DFT (PBE) gives Li4Tl2CSe [R-3m] an average volume per atom of 19.2 Å³/atom.

PET-MAD-S 1.6 (machine-learned potential) predicts that zinc-blende ZnTe has an average volume per atom of 28.5 Å³/atom. Experiment gives ZnTe (F-43m) a volume of 28.08 Å³/atom (diffraction).

DFT (PBE) predicts that PbSrTi₂O₆ [No. 38] has an average volume per atom of 12.6 Å³/atom.

PET-OMat-S (machine-learned potential) gives Ba₃SeTe₂ [No. 187] an average volume per atom of 42.1 Å³/atom.